compound & space group & case & theory & mean atomic volume [Å³/atom] & experimental value \\
\hline
C6 Si5 Sn1 & Cm, no. 8 & -0.75% uniaxial strain along [001] & GFN1-xTB (tight binding) & 11.5 & - \\
PbTiO3 & R3m & - & PBEsol & 12.3 & PbTiO3 (P4mm): volume = 12.63 Å³/atom (diffraction) \\